First-principles data

trigonal Ti₃Si₅C₈ in P3m1 ((11-20)-plane biaxial strain: +2%, cell clamped out of plane) was studied in MACE-MPA-0 (machine-learned potential), where its E(ε) − E(0) equals 10.79 meV/atom and its mean in-plane stress σ∥ (positive = tensile) equals 7.117 GPa.
Within LDA (VWN), tetragonal intermetallic Pd₃NiZn₂ in P4/mmm is found to have a calculated Eg of 0.0 eV.
orthorhombic ZrRuSi (zirconium ruthenium silicide) in Imm2 was studied in MACE-MPA-0 (machine-learned potential), where its average volume per atom equals 17 Å³ per atom. Experiment gives ZrRuSi (P-62m) a volume of 15.78 Å³/atom (diffraction).
CO2 in R-3c was studied in HSE06+D3, where its calculated Eg equals 8.4 eV.